Calculated properties

We ran rVV10 on MoBr₆ in P-31m, no. 162 (at 1.5 GPa) (remark: without LO-TO splitting) and found that its maximum zone-center phonon frequency (no LO-TO splitting) is 225 cm⁻¹.

We ran hybrid DFT (HSE06) on MgAg₂SiS₄ in I-42m, no. 121 (at 2 GPa) and found that its computed energy gap is 2.8 eV.

When Mg₃ZrTi₂Pd₆ in Immm, no. 71 is calculated with hybrid DFT (HSE06), the volume is 16 A^3/atom.

When ordered Si₀.₅Ge₀.₂₅Sn₀.₂₅ in P3m1, no. 156 (-2% biaxial strain in the (10-10) plane) is calculated with AM05, the DOS within ~0.2 eV of E_F is 0.126 states/eV per atom.

When ordered Ta₁.₂₅Nb₀.₇₅Se in I4mm, no. 107 is calculated with rVV10, the computed energy gap is 0.0 eV.

When Ba2ScO3F in P4/nmm (-2.4% uniaxial strain along [001]) is calculated with PET-OMat-S (machine-learned potential), the strain energy per atom is 2.777 meV atom⁻¹ and the uniaxial stress (tension positive) is -2.203 GPa.

We ran PET-MAD-S 1.6 (machine-learned potential) on Al₂NP in P3m1, no. 156 and found that its volume is 15 A^3/atom.

When zinc blende GaAs (+3.6% uniaxial strain along [111], other dimensions held) is calculated with DFT (PBEsol) (remark: doubtful: the gap is so narrow that the bands may be crossed or inverted), the computed energy gap is 0.1 eV. Measurements on unstrained GaAs (F-43m) find a band gap of 1.4 eV (300 K).

We ran PET-OMat-S (machine-learned potential) on LiN₃ in R-3m, no. 166 (remark: doubtful: the cell is unstable against strain in DFT) and found that its K_0 is 33 GPa. Experiment gives LiN3 (C2/m) a bulk modulus of 19.1 GPa (equation of state).

When SrCuH₃ in Cmc2₁, no. 36 is calculated with DFT (PBEsol), the effective mass of electrons is 0.61 mₑ.

When Ni5InP in P4/mmm is calculated with PET-OMat-S (machine-learned potential), the K_0 is 172 GPa.

When SrPb3Se4 in Cmmm is calculated with RS-DDH, the computed direct band gap is 1.101 eV.

When ordered Mg₀.₅Cd₀.₅Pd in Fm-3m, no. 225 (on the lattice of MgPd2Cu) is calculated with MVS, the computed energy gap is 0.0 eV.

When Sr2RuAlO6 in Fm-3m (+1% biaxial strain in the (001) plane) is calculated with hybrid DFT (HSE06) (remark: not the ground state), the magnetic moment is 0.3 μ_B/atom.

When RhAgCu₄ in F-43m, no. 216 is calculated with hybrid DFT (HSE06), the DOS within ~0.2 eV of E_F is 0.279 states/eV per atom, the G_Hill is 53.75 GPa, the Young's modulus (Voigt–Reuss–Hill average) is 142.8 GPa, the elastic constant C11 is 193.5 GPa, the elastic constant C12 is 110.9 GPa and the elastic constant C44 is 64.08 GPa.

When Zn₅AuCu₂ in I4/mmm, no. 139 is calculated with MACE-MPA-0 (machine-learned potential), the ΔH_f is -0.1 eV per atom.